Simulation summary

crystal  space group  case  measured  functional  remark  result
Ti2TaGe  P4/mmm  (110) facet, 4.7 Å thick layer  -  r2SCAN+SOC  -  electron work function 4.56 eV
cubic InP  F-43m  (110) facet, 10.4 Å thick layer  surface energy = 0.86 J/m² (single crystal, (110) face, indentation bend fracture)  Vashishta (force field)  -  surface energy σ 0.60 J/m2
Cu3PS2Se2  Pmn21  Sb-on-Se substitution (site 1 of 2), site fraction 1/8  -  PBEsol+D3(BJ)  doubtful: it includes the strain energy of another functional's geometry  energy of substitution 1.35 eV
Zr8CN7  P4/mmm  neutral vacant N site (site 3 of 4), 32-atom supercell, referenced to the pure elements  -  DFT-PBEsol  -  formation energy 3.62 eV
CoPt3  Pmmm  Ni-on-Co substitution, site fraction 1/8  -  SOGGA  -  D(E) averaged from about 0.4 eV below to about 0.4 eV above EF 1.301 states/eV per atom; spin polarization near the Fermi level -23.69 %; cell spin magnetic moment 21.61 μB; largest on-site spin moment 1.979 μB
MgSnN2  I-42d  -  MgSnN2 (alloy, Fm-3m): band gap = 2.3 eV  DFT (LDA)  -  theoretical Eg 1.13 eV
Co2Ag3Cu  P3m1  (11-20) facet, 4.0 Å thick layer  -  DFT-r2SCAN  -  theoretical Eg 0.00 eV
Li2Ti3O7  P21/m  Ta-on-Ti substitution (site 3 of 3), site fraction 1/12  -  optB88-vdW  doubtful: it includes the strain energy of another functional's geometry  energy of substitution 1.48 eV
wurtzite BP  P63mc  Mn-on-B substitution, site fraction 1/36  -  DFT-r2SCAN  -  length of lattice vector a 3.205 Å; lattice parameter c 5.337 Å; ⟨d⟩ from the doped site to its 4 NNs 2.203 Å; volumetric strain based on volume per atom 1.702 %
Cs4Co2SeS3F2  Cm  -  -  DFT-r2SCAN  doubtful  electron band mass 1.22 m_0
hafnon (HfSiO4)  -  Na-on-Hf substitution, site fraction 1/6  -  PET-OMat-S (machine-learned potential)  -  energy of substitution 12.72 eV
La8AsSe4S3  R-3m  Y-on-La substitution (next to 3 S and 3 Se), site fraction 1/16  -  rMS-RPBEl  -  D(E) averaged from about 0.4 eV below to about 0.4 eV above EF 0.485 states/eV per atom
MnRuIrGa  R3m  neutral Ir-on-Ga antisite, cell size N_atoms = 32  -  DFT-r2SCAN  -  D(E) averaged from about 0.4 eV below to about 0.4 eV above EF 0.575 states/eV per atom; spin polarization near the Fermi level -5.96 %; cell spin magnetic moment 0.712 μB; largest on-site spin moment 3.585 μB
GaAlNP  Cm  neutral vacant P site (site 3 of 3), 36-atom supercell, referenced to the pure elements  -  DFT-HSE06  doubtful: it includes the strain energy of another functional's geometry  formation energy 3.06 eV
PtB  I4/mmm  (100) facet, 7.6 Å thick layer  -  DFT-r2SCAN  -  surface energy σ 2.15 J/m2
ordered In2.5Al0.5N2As  P3m1  -  -  HISS  -  D(E) averaged from about 0.4 eV below to about 0.4 eV above EF 0.101 states/eV per atom
BaSrHfNbO6  F-43m  N substituting for O, 1 in 24  -  DFT-PBEsol  -  energy of substitution 2.63 eV
Ti4Nb3Pd  Pmmm  neutral Nb vacancy (site 2 of 2), 32-atom cell  -  r2SCAN+D3(BJ)  -  D(E) averaged from about 0.4 eV below to about 0.4 eV above EF 1.265 states/eV per atom
Cs2PbCl2Br2  I4/mmm  (100) facet, 8.4 Å thick layer  -  DFT-HSE06  -  E_vac − E_CBM 2.27 eV
Cd4ZnS4Se  Cm  neutral Se-on-Cd antisite (site 3 of 4), 30-atom cell  -  TASK  -  theoretical widest band gap in the vicinity of the Fermi level 1.757 eV; theoretical HOMO-LUMO gap 1.757 eV
Al3BN2P2  P-4m2  neutral vacant B site, 64-atom supercell, referenced to the pure elements  -  PET-OMat-S (machine-learned potential)  -  formation energy 2.03 eV
ZrTi3Co4Ge4  Cm  -  -  DFT-r2SCAN  -  formation enthalpy -0.53 eV/atom
PdAgF4  C2/c  Se-on-F substitution (2-fold site), site fraction 1/16  -  DFT-PBEsol  -  energy of substitution 0.71 eV
Mg4AuZn3  R-3m  (10-10) facet, 6.6 Å thick layer  -  HSE03  -  D(E) averaged from about 0.2 eV below to about 0.2 eV above EF 0.362 states/eV per atom